compound	symmetry	case	expt.	functional	remark	result
triclinic NbS2F2	P-1	under an applied pressure of 1 GPa	-	DD-RSH-CAM	-	calculated lowest direct bandgap 3.545 eV
rhombohedral Y3Ge2	R-3m	-	-	BEEF-vdW	-	cell volume per atom 29.3 Å3/atom
cubic Sc2AgSn	Fm-3m	-	-	HSEsol	-	mean density of states in a window of roughly ±0.2 eV centred on EF 0.673 states/eV per atom; Fermi-surface average of vF 3.090 10⁵ m/s
tetragonal InTe	I4/mcm	-	band gap = 0.4 eV (tetragonal TlSe-type, 77 K, scanning tunnelling spectroscopy)	M05-2X	doubtful	calculated bandgap energy 2.58 eV
orthorhombic LuFBr2	Immm	-	-	vdW-DF	-	cell volume per atom 29.9 Å3/atom
monoclinic BiTe2	C2/m	-	-	HSE06+D3(BJ)	-	calculated lowest direct bandgap 0.728 eV
monoclinic GeTi3O8	P2/m	-	-	HSE06	-	calculated bandgap energy 3.17 eV
orthorhombic Pb3Ge5	Amm2	-	-	PBEsol	-	lowest Γ-point phonon frequency excluding acoustic modes (imaginary reported as negative) 18.32 1/cm